Calculated properties

crystal  symmetry  system  experiment  functional  remark  ω_max(Γ) [cm^-1]
rhombohedral Co3IrGeSi3  R3  -  -  DFT-PBEsol  without LO-TO splitting  406
hexagonal Sb2Te  P-3m1  +3% biaxial strain in the (0001) plane  Sb2Te (P-3m1): highest zone-centre phonon = 162 cm⁻¹ (film, Raman at room temperature)  DFT (LDA)  without LO-TO splitting  158
cubic cobalt digermanide (CoGe2)  Fm-3m  keeping the CoSi2 lattice  -  DFT (r2SCAN)  without LO-TO splitting  317
tetragonal CaPdGa2Ge  I4mm  -  -  DFT-PBEsol  without LO-TO splitting  234
HfZr2S2Se4  P3m1  at 1.5 GPa  -  r²SCAN+D3(BJ)  without LO-TO splitting  329
rhombohedral TaNb3S8  R3m  -  -  rVV10  without LO-TO splitting  378
orthorhombic antimony trifluoride (SbF3)  Ama2  -  -  PBEsol+D3(BJ)  without LO-TO splitting  548
tetragonal Y3Ru2Ni  P4/mmm  +1% equibiaxial strain in (110)  -  hybrid DFT (HSE06)  without LO-TO splitting  214
SrO4  C2/c  -  -  hybrid DFT (HSE06)  without LO-TO splitting  1349
InB3As2SbP  Pm  -  -  DFT (r2SCAN)  without LO-TO splitting  739
orthorhombic TiMoTe4  Pmmn  -  -  rVV10  without LO-TO splitting  261
cubic RbNaO  F-43m  -  -  SevenNet-0 (machine-learned potential)  without LO-TO splitting  192